Calculated properties

formula  symmetry  case  theory  remark  result  experiment
Ti₆CN₅  P2/m  +3% uniaxial strain along [010]  LAK  doubtful: the average over energy may be far from the value at the Fermi level itself, and can even change the other way  D(E) averaged from about 0.4 eV below to about 0.4 eV above EF 0.387 states/eV per atom  -
wurtzite MgTe  P63mc  -1% biaxial strain in the (0001) plane  DFT (PBE)  -  min. optical phonon freq. at Γ (imag. as negative) 38.50 1/cm; average high-frequency dielectric constant 5.486  -
La₈Te  P-62m  -  DFT (PBE)  -  D(E) averaged from about 0.2 eV below to about 0.2 eV above EF 1.498 states/eV per atom  -
ordered Ga₀.₅Al₀.₅As  Cm  +0.8% uniaxial strain along [100]  DFT (PBEsol)  -  direction-averaged hole mass mh (harmonic mean) 0.152 m₀; E_strained − E_unstrained 0.533 meV per atom; tension-positive uniaxial stress 0.962 GPa  -
BaCaTi₂O₆  Fm-3m  -  MACE-MPA-0 (machine-learned potential)  -  polycrystalline P-wave velocity 8.072 km s⁻¹; polycrystalline transverse sound velocity 4.648 km s⁻¹; Debye temperature from elastic wave velocities 662.7 K  -
MnZnS₂  Cm  +1.5% biaxial strain in the (001) plane  DFT (PBEsol)  -  a-axis length 6.579 Å; unit-cell edge length b 3.869 Å; cell length c 6.251 Å; mass density 3.850 g/cc; nearest-neighbor distance averaged over all atoms 2.324 Å; shortest Mn–neighbor distance in the first coordination shell 2.312 Å  -
HfNi₂Sb  P6₃/mmc  +3% biaxial strain in the (11-20) plane  DFT (PBE)  -  strain perpendicular to the (11-20) plane -3.019 %  -
W₂Si₃C₅  I-4m2  -3% biaxial strain in the (001) plane  DFT (PBEsol)  -  cell volume per atom 11 Å³ per atom  -
MnCoPt₃Pd₃  P-4m2  -3.6% uniaxial strain along [001]  DFT (PBE)  -  a-axis length 3.955 Å; cell length c 7.536 Å; mass density 14.35 g/cc; nearest-neighbor distance averaged over all atoms 2.721 Å; shortest Mn–neighbor distance in the first coordination shell 2.750 Å; longest Mn–neighbour distance in the first coordination sphere 2.797 Å  -
fcc iridium  Fm-3m  -  DFT (PBE)  -  cell volume per atom 14 Å³ per atom  volume = 14.15 Å³/atom (diffraction)
ordered W₀.₂₅Mo₀.₇₅C  P6₃/mmc  -2.4% biaxial strain in the (0001) plane  r2SCAN meta-GGA  -  cell volume per atom 10 Å³ per atom  -
K₃Cu₃As₂  R-3m  +3% biaxial strain in the (0001) plane  DFT-LDA  doubtful  direction-averaged hole mass mh (harmonic mean) 0.886 m₀  -